Q: What does r2SCAN+rVV10 give for RbCuSb2Cl8 in P-1, #2?
A: The average volume per atom is 29.2 Å³/atom.

Q: What does r²SCAN give for Sc4Pt2Cu3 in P-3m1, #164?
A: The average volume per atom is 17.1 Å³/atom.

Task: estimate the r²SCAN result for CeTc4P2 in Cmmm, #65.
Answer: average volume per atom 15.9 Å³/atom

Task: estimate the r²SCAN result for Gd2PuO6 in P-3m1.
Answer: average volume per atom 13.1 Å³/atom

Q: What does r2SCAN+rVV10 give for TlLaSn2Cl8 in P-1, #2?
A: The average volume per atom is 31.2 Å³/atom.

Q: What does r²SCAN give for MnNiRuSi in F-43m, #216?
A: The average volume per atom is 12.3 Å³/atom.

Q: What does r2SCAN+rVV10 give for C26H20N2O2S4 in P-1, #2?
A: The average volume per atom is 10.1 Å³/atom.

Q: What does r²SCAN give for Sc2Cu2Ga in P4/mbm, #127?
A: The average volume per atom is 16.8 Å³/atom.

Task: estimate the r²SCAN result for CrPaSe4 in C2/c, #15.
Answer: average volume per atom 23.4 Å³/atom

Q: What does r²SCAN give for ordered Hf0.5Zr1.5Co in Fmm2, #42?
A: The average volume per atom is 18.4 Å³/atom.

Task: estimate the r²SCAN result for Tm5Ir3 in P4/ncc, #130.
Answer: average volume per atom 22.2 Å³/atom

Task: estimate the r2SCAN+rVV10 result for CuVO(SeO3)2 in P2_1/c, #14.
Answer: average volume per atom 13.0 Å³/atom
Experimentally, CuVO(SeO3)2 (P21/c) has a volume of 13.36 Å³/atom (diffraction).